Calculated properties

chalcopyrite ZnSiAs2 (#122) by PBE+D3 (remark: of the electrons alone, at long wavelengths) -> refr. index 3.56, Δn 0.0416 [measured: refractive index 3.1 (experimental value quoted from a compilation)]
BaNd2ZnO5 (I4/mcm), on the r2SCAN+D4 structure by r²SCAN (remark: of the electrons alone, at long wavelengths) -> refr. index 2.11, Δn 0.0216
rocksalt MgS by r2SCANh (remark: of the electrons alone, at long wavelengths) -> refr. index 2.19, Δn 0.000 [measured: refractive index 2.268 (at 589 nm, 298 K)]
rhombohedral Bi2Te3 by HSE06+D3 (remark: of the electrons alone, at long wavelengths) -> refr. index 5.54, Δn 0.689 [measured: refractive index 9.2 (single crystal, at 11000 nm, 118 K, infrared)]
rocksalt PbSe (#225) by HSEsol (remark: of the electrons alone, at long wavelengths) -> refr. index 4.25, Δn 0.000 [measured: refractive index 4.54 (NaCl-type, at 6000 nm)]
KVO3 (#57) by revPBE (remark: of the electrons alone, at long wavelengths) -> refr. index 1.72, Δn 0.160 [measured: refractive index 1.72 (at 589 nm, least principal value), size of the birefringence 0.142]
rock-salt CoO (Fm-3m) by B3LYP (remark: of the electrons alone, at long wavelengths) -> refr. index 2.29, Δn 0.000 [measured: refractive index 2.33 (B1, at 589 nm)]
Sr(NO3)2 (#205) by revPBE (remark: of the electrons alone, at long wavelengths) -> refr. index 1.54, Δn 0.000 [measured: refractive index 1.59 (at 589 nm)]
chalcopyrite-type ZnSiP2, on the r2SCAN structure by GGA-PBEsol (remark: on the structure from r²SCAN, of the electrons alone, at long wavelengths) -> refr. index 3.29, Δn 0.0190 [measured: refractive index 3.06 (at 900 nm, in the basal plane, 300 K), size of the birefringence 0.007 (at 2066 nm, 300 K)]
SmScO3 (Pnma), on the r2SCAN+D4 structure by r²SCAN (remark: of the electrons alone, at long wavelengths) -> refr. index 2.11, Δn 0.0574 [measured: SmScO3 (Pnma): refractive index 2.07 (film, ellipsometry at 400 nm)]
rocksalt PbS by BLYP (remark: of the electrons alone, at long wavelengths) -> refr. index 3.76, Δn 0.000 [measured: refractive index 4.1]
SrGa2S4 (#70) by r²SCAN (remark: of the electrons alone, at long wavelengths) -> refr. index 2.20, Δn 0.218
Ba9SrTi10O30 (P4) by GGA-PBE (remark: of the electrons alone, at long wavelengths) -> refr. index 2.41, Δn 0.204
monazite LaPO4, on the r2SCAN structure by r2SCAN with independent particles and HSE06's gap, at 589 nm -> refr. index 1.76, Δn 0.0397 [measured: refractive index 1.84 (monazite, at 589 nm, greatest principal value)]
BaHo2ZnO5 (Pnma) by r2SCANh (remark: of the electrons alone, at long wavelengths) -> refr. index 2.01, Δn 0.0171
γ-AgI by r²SCAN (remark: of the electrons alone, at long wavelengths) -> refr. index 2.15, Δn 0.000 [measured: refractive index 2.22 (sphalerite, at 589 nm); AgI (iodyrite, P63mc): size of the birefringence 0.01 (single crystal, at 589 nm)]